Computed values

rock-salt SnSe in Fm-3m, +1.2% uniaxial strain along [110] / DFT-LDA / mean atomic volume: 25.6 A^3/atom [experiment: unstrained SnSe (Fm-3m): volume 27.27 Å³/atom (diffraction)]
Ge$_{2}$SeTe in Pmm2, #25 / WC / mean atomic volume: 24.2 A^3/atom
Cd$_{3}$Se$_{2}$Te$_{3}$Zn$_{2}$ in R3m, #160 / HSE06 hybrid DFT / mean atomic volume: 30.2 A^3/atom
Al$_{2}$BaSe$_{2}$Te$_{2}$ in Cccm, #66, ε_[100] = -1%, uniaxial / r2SCAN meta-GGA / mean atomic volume: 32.9 A^3/atom
Pb$_{8}$S$_{3}$Se$_{4}$Te in R3m, #160 / PET-MAD-S 1.6 (machine-learned potential) / mean atomic volume: 29.1 A^3/atom
ZnP$_{2}$ (zinc phosphide) in I4$_{1}$22, #98 / PET-OMAD-S (machine-learned potential) / mean atomic volume: 18.0 A^3/atom [experiment: ZnP2 (P43212): volume 19.82 Å³/atom (diffraction)]
NaInI$_{4}$ (sodium indium iodide) in I-4, #82 / HSE06 hybrid DFT / mean atomic volume: 53.2 A^3/atom [experiment: NaInI4 (P21/c): volume 42.34 Å³/atom (diffraction)]
CrNi2Ag in P4/mmm / MACE-MPA-0 (machine-learned potential) / mean atomic volume: 13.0 A^3/atom
Mg-Ti-Rh-Tl compound MgTiRhTl in F-43m, #216 / WC / mean atomic volume: 16.8 A^3/atom
Ti$_{5}$NbC$_{3}$ (titanium niobium carbide) in P31m, #157 / r2SCAN meta-GGA / mean atomic volume: 13.3 A^3/atom
Pt-Au-Cu compound Pt$_{2}$AuCu in P4/mmm, #123 / DFT-LDA / mean atomic volume: 14.3 A^3/atom
K$_{3}$Ag$_{3}$Sb$_{2}$ (potassium silver antimonide) in R-3m, #166 / DFT (PBEsol) / mean atomic volume: 29.9 A^3/atom
Cd$_{2}$Hg$_{2}$STe$_{3}$ in R3m, #160 / optB88-vdW / mean atomic volume: 34.5 A^3/atom
LaInO$_{3}$ (lanthanum indium oxide) in Imma, #74 / DFT (PBEsol) / mean atomic volume: 14.0 A^3/atom [experiment: LaInO3 (Pnma): volume 13.97 Å³/atom (295 K, diffraction)]
Zr-Ag-Au-In compound Zr$_{8}$AgAuIn$_{2}$ in C2/m, #12 / r2SCAN meta-GGA / mean atomic volume: 21.7 A^3/atom
Sc$_{2}$CrN$_{3}$ (scandium chromium nitride) in C2/m, #12 / r2SCAN meta-GGA / mean atomic volume: 10.6 A^3/atom
C15 TaV$_{2}$ / r2SCAN meta-GGA / mean atomic volume: 14.9 A^3/atom [experiment: volume 15.29 Å³/atom (diffraction)]
AlS (aluminum sulfide) in R-3m, #166 / r2SCAN+rVV10 / mean atomic volume: 21.8 A^3/atom
BaIn2P2 in R-3m / r2SCAN meta-GGA / mean atomic volume: 28.1 A^3/atom [experiment: BaIn2P2 (P21/m): volume 26.92 Å³/atom (90 K, diffraction)]
Nb-Ti compound NbTi in Cmmm, #65 / DFT (PBEsol) / mean atomic volume: 16.9 A^3/atom
FeGe2 in I4/mcm, at 9 GPa / r2SCAN meta-GGA / mean atomic volume: 13.4 A^3/atom
InGaGe2O7 in Imma / DFT-LDA / mean atomic volume: 9.8 A^3/atom
PbSnTe$_{2}$ (lead tin telluride) in R-3m, #166 / HSE06 hybrid DFT / mean atomic volume: 33.4 A^3/atom
ScAlTa$_{2}$O$_{8}$ (scandium aluminum tantalum oxide) in Cmmm, #65 / r2SCAN meta-GGA / mean atomic volume: 11.1 A^3/atom